At the DFT-PBEsol level, Ge3Si3N8 (R3) ((10-10) in-plane biaxial strain of -1%) shows a theoretical lowest direct band-gap energy E_dir of 3.224 eV.

According to optB86b-vdW, Tl3ClBr2 (P-6m2) (+2.25% shear strain between [0001] and [1-100]) has a theoretical energy gap of 1.82 eV.

At the PET-MAD-S 1.6 (machine-learned potential) level, InAlP2 (P-4m2) ((001) in-plane biaxial strain of +0.8%) shows a V/N of 23.1 Å³/atom.

At the DFT-PBE level, MnFeC2O6 (R-3) ((0001) in-plane biaxial strain of -1.5%) shows a strain perpendicular to the (0001) plane of 1.634 %.

At the DFT-PBEsol level, ZrTiN2 (R-3m) shows a V/N of 10.5 Å³/atom.

At the DFT-PBEsol level, Sc4Ga3N7 (C2/m) shows a ΔE_f of -1.23 eV atom⁻¹.

At the DFT-PBEsol level, CoNiC2 (P4/mmm) (in the CoNiB2 lattice) shows a total magnetic moment per atom of 0.22 μ_B/atom.

According to DFT-PBE, CuBiAsCl (R3m) (at 1 GPa) has a lattice constant a of 3.931 Å, a lattice constant c of 24.79 Å, a crystallographic density D_x of 5.750 g/cc and an average nearest-neighbor distance of 2.464 Å.

Experimentally, unstrained MgTiO3 (R-3) has a volume of 10.25 Å³/atom (diffraction). According to rigid-ion Morse (force field), geikielite (MgTiO3) (R-3) (-1% uniaxial strain along [11-20]) has a V/N of 10.5 Å³/atom.

Experiment gives MgSiO3 (enstatite, Pbca) a band gap of 8.8 eV (300 K, normal-incidence specular reflectance). At the DFT-r2SCAN level, akimotoite (MgSiO3) shows a theoretical energy gap of 7.36 eV.

According to GFN1-xTB (tight binding), a sheet of MoSe2 (+1.2% uniaxial strain in its plane, at right angles to a shortest lattice vector) (remark: doubtful) has a directionally averaged hole effective mass (harmonic mean) of 1.942 mₑ.

According to Stillinger-Weber (force field), Zn2STe (P3m1) (-2.25% strain along [1-100], no Poisson relaxation) has an energy difference ΔE with respect to the unstrained lattice of 7.293 meV per atom and a σ_uniaxial (tensile > 0) of -4.449 GPa.

Measurements on SiC (α, wurtzite, P63mc) find an electron mass of 0.6 m_e. At the DFT-r2SCAN level, 19H-SiC (P3m1) shows an electron band mass of 0.41 mₑ.

According to SevenNet-0 (machine-learned potential), Pb2OTe (R-3m) has a lowest zone-centre optic mode frequency (negative when imaginary) of -79.37 cm-1.

According to DFT-PBE, Ga2Al2GeO8 (C2/m) (-2.4% uniaxial strain along [001]) has a V/N of 10.8 Å³/atom.

According to PBE+SOC, Ti2HfCN2 (P3m1) (+3% uniaxial strain along [0001]) has a density of states N(E) averaged over approximately E_F ± 0.4 eV of 0.353 states/eV per atom.

According to HSE06@PBE, Cs2NaInF6 (Fm-3m) has a theoretical lowest direct band-gap energy E_dir of 7.484 eV.

According to r²SCAN+D3(BJ), Li2CuF4 (P21/c) (remark: doubtful) has an electron band mass of 6.40 mₑ.

When GaP (F-43m) is measured, the smallest direct gap is 2.88 eV (0 K, optical absorption). At the PBEsol+D3 level, GaP shows a theoretical lowest direct band-gap energy E_dir of 1.573 eV.

According to DFT-PBEsol, a two-dimensional (2D) nanosheet of WCSe (strained +3% along both in-plane axes) has an IP of 4.27 eV.

At the BLYP level, TiNiGe (Pnma) (+1.2% biaxial strain in the (010) plane) shows a V/N of 14.8 Å³/atom.

According to DFT-PBE, WTaSe3Te (P3m1) (+2.4% (0001) biaxial strain, out-of-plane dimension fixed) has a theoretical energy gap of 0.00 eV.

According to PW91, GaAl3N4 (P3m1) ((0001) in-plane biaxial strain of +3%) has a V/N of 11.5 Å³/atom.

According to PET-MAD-S 1.6 (machine-learned potential), C15 Laves phase BaPd2 ((001) in-plane biaxial strain of +0.8%) has a V/N of 21.5 Å³/atom.

At the HSE06@PBE level, In2GaAlN4 (P3m1) (P3m1 configuration, 20% heteroatomic pairs) shows a theoretical energy gap of 1.50 eV.

At the SevenNet-l3i5 (machine-learned potential) level, MoWN2 (P4/mmm) shows a V/N of 10.4 Å³/atom.

According to DFT-PBEsol, FePt2Cu (P4/mmm) has a total magnetic moment per atom of 0.99 μ_B/atom.

According to DFT-PBEsol, LiAg2Ga (Fm-3m) has a lowest zone-centre optic mode frequency (negative when imaginary) of 102.5 cm-1.

At the PET-MAD-S 1.6 (machine-learned potential) level, Y2InAs3 (P-6m2) shows an elastic modulus C11 of 124.2 GPa, an elastic modulus C12 of 45.68 GPa, an elastic modulus C13 of 37.02 GPa, an elastic modulus C33 of 152.2 GPa and an elastic modulus C44 of -132.6 GPa.

According to PBE+D3(BJ), AlBN2 (P-6m2) has a lattice constant a of 2.868 Å, a crystallographic density D_x of 2.247 g/cc and an average nearest-neighbor distance of 1.656 Å.

At the DFT-PBEsol level, Ge2N2O (Cmc21) ((100) in-plane biaxial strain of -2.4%) (remark: doubtful) shows a directionally averaged hole effective mass (harmonic mean) of 2.088 mₑ.

At the DFT-PBE level, Mo6Fe4Co2B (Fd-3m) shows a V/N of 12.5 Å³/atom.